First-principles data

Calculations on Ca2RuSi2 (space group C2/m) with optPBE-vdW (remark: doubtful: it includes the strain energy of another functional's geometry) yield a heat of formation of -0.58 eV per atom.
With PBEsol, we obtain for a sheet of Hf2TiSe6 a vacuum work function of 5.26 eV.
Calculations on tungsten substituting for molybdenum (WMo) (site 2 of 4) in TaMo15 (space group Pm-3m) (1 in 30) with SOGGA yield a DOS within ~0.4 eV of EF of 0.604 states/eV per atom.
With r²SCAN+rVV10, we obtain for cadmium substituting for zinc (CdZn) in SrCaZnPAs (space group Cmc2_1) (1 in 6) (remark: doubtful: it includes the strain energy of another functional's geometry) an energy of substitution of 0.25 eV.
With GFN1-xTB (tight binding), we obtain for Ta substituting for Nb in 3R-NbSe2 (space group R3m) (14.3% Ta) (remark: doubtful: it relaxed to a cell whose proportions differ from the given one's by over 8%) a DOS within ~0.4 eV of EF of 0.990 states/eV per atom.
With MS1, we obtain for a neutral gallium-on-iron antisite (GaFe) in FeCoGaSi (space group F-43m) (32-atom cell, from the pure elements) (remark: doubtful: it includes the strain energy of another functional's geometry) an E_f of 2.79 eV.
Calculations on a (11-20)-oriented surface of zeta-Ti4N3 (5.9 Å film) with HSE06 yield a vacuum work function of 3.03 eV.
With r2SCAN, we obtain for a neutral zirconium-site vacancy (VZr) (4-fold site) in Zr4SiC2 (space group P2_1/m) (28-atom cell, from the pure elements) an E_f of 5.99 eV.
With GAM, we obtain for ZrNbTa2SiGe (space group Imm2) an atomic volume of 17.3 Å^3/atom.
With PBEsol, we obtain for BaAlP2O8 (space group P-3m1) a DOS within ~0.4 eV of EF of 0.501 states/eV per atom, a GH of 45.15 GPa, a VRH Young's modulus of 114.4 GPa, an elastic tensor component C11 of 197.7 GPa, an elastic tensor component C12 of 87.33 GPa and an elastic tensor component C13 of 39.40 GPa.
Calculations on AlGa5P2As4 (space group C2/m) with GFN1-xTB (tight binding) (remark: doubtful: the cell and its end members may not have kept one structure) yield an E_mix (ref. Al3PAs2 and Ga3PAs2, both Immm) of -22.01 meV atom⁻¹.
With MGGAC, we obtain for a (010)-oriented surface of Ni2Si (space group Pmmn) (3.8 Å film) a vacuum work function of 5.05 eV. In the lab, Ni2Si (Pnma) shows a work function of 4.94 eV.
With r2SCAN, we obtain for the (110) surface of BeSnSb2 (space group I-42d) (10.7 Å film) a calculated minimum direct energy gap of 0.380 eV.
Calculations on a (110)-oriented surface of Pd2Cu2Sn (space group C2/m) (10.1 Å film) with optB88-vdW (remark: doubtful: it includes the strain energy of another functional's geometry) yield a specific surface energy of 1.38 J/m².
With r²SCAN+SOC, we obtain for a neutral lead-site vacancy (VPb) (next to 5 S and 1 Te) in Pb3S2Te (space group P-1) (24-atom cell, from the pure elements) (remark: doubtful: it includes the strain energy of another functional's geometry) an E_f of 2.06 eV.
With vdW-DF-cx, we obtain for niobium substituting for titanium (NbTi) (next to 3 C) in Ti5Al2C2N (space group R-3m) (1 in 20) a DOS within ~0.4 eV of EF of 0.385 states/eV per atom.
Calculations on a neutral In vacancy in LiCuIn2Se4 (space group I-42m) (32-atom cell) with r2SCAN yield a calculated largest spacing between adjacent energy levels near the Fermi level of 0.652 eV and a calculated gap between the highest occupied and lowest unoccupied levels of 0.000 eV. When undoped LiCuIn2Se4 (alloy, I-42d) is measured, the band gap is 1.5 eV.
Calculations on a (001)-oriented surface of SrHN (space group Cmcm) (13.6 Å film) with HSE06 yield an ionization potential (IP) of 3.23 eV.
With HSE06, we obtain for a (110)-oriented surface of quaternary Heusler MnRhCoSn (space group F-43m) (8.6 Å film) a DOS within ~0.2 eV of EF of 0.337 states/eV per atom, a degree of spin polarisation around EF of -0.88 % and a maximum local spin moment of 4.305 μ_B.
With LDA, we obtain for a sheet of GeO an ionization potential (IP) of 5.98 eV.
Calculations on the (100) surface of NiCu3 (space group I4/mmm) (8.9 Å film) with r2SCAN yield a DOS within ~0.2 eV of EF of 0.455 states/eV per atom.
Calculations on the (11-20) surface of SrCaNiZn (space group R3m) (4.2 Å film) with MACE-MPA-0 (machine-learned potential) yield a specific surface energy of 0.57 J/m².
With r²SCAN50, we obtain for copper substituting for titanium (CuTi) in rhombohedral BaTiO3 (space group R3m) (1 in 9) (remark: doubtful: the run may have ended in a false, metastable or unconverged electronic or spin state) a calculated largest spacing between adjacent energy levels near the Fermi level of 3.268 eV, a calculated gap between the highest occupied and lowest unoccupied levels of 0.000 eV and a maximum local spin moment of 1.321 μ_B. Experiment gives BaTiO3 (P4mm) a band gap of 3.2 eV (undoped).
With PBEsol, we obtain for a (001)-oriented surface of Y2GeAs (space group Cmcm) (4.0 Å film) a vacuum work function of 3.07 eV.
With SevenNet-0 (machine-learned potential), we obtain for Zr2TiGe2 (space group P4/mbm) an atomic volume of 18.8 Å^3/atom.
With PBEsol, we obtain for a sheet of In4S5Br (middle pair) a lattice constant a of 7.916 Å, a length of lattice vector b of 13.16 Å, a vertical distance between the top and bottom atoms of 7.431 Å and a d_min(Br–Br) of 5.041 Å.
With HSE06, we obtain for a neutral bismuth-site vacancy (VBi) (site 1 of 2) in Y4GeBi2Te (space group P2/m) (32-atom cell, from the pure elements) (remark: doubtful: it includes the strain energy of another functional's geometry) an E_f of 2.81 eV.
Calculations on copper substituting for nickel (Cu_Ni) in VNiP (space group P-62m) (1 in 9) with PBEsol yield an energy of substitution of 1.15 eV.
With MACE-MPA-0 (machine-learned potential), we obtain for a neutral potassium-site vacancy (VK) in K2CuPbN6O12 (space group Fmmm) (44-atom cell, from the pure elements) an E_f of 3.44 eV.
With r2SCAN, we obtain for Ba4ZnAl (space group P4/mmm) a lattice constant a of 4.180 Å and a c of 15.44 Å.
Calculations on LuSc3HfN4 (space group Cm) with PBEsol yield a calculated band gap of 0.00 eV.
With r2SCAN, we obtain for a (11-20)-oriented surface of RhZn2Ga (space group P6_3/mmc) (10.4 Å film) an average nearest-neighbor distance of 2.487 Å, a distance between the top and bottom atomic planes of the slab of 8.585 Å and a shortest nearest-neighbor distance of 2.359 Å.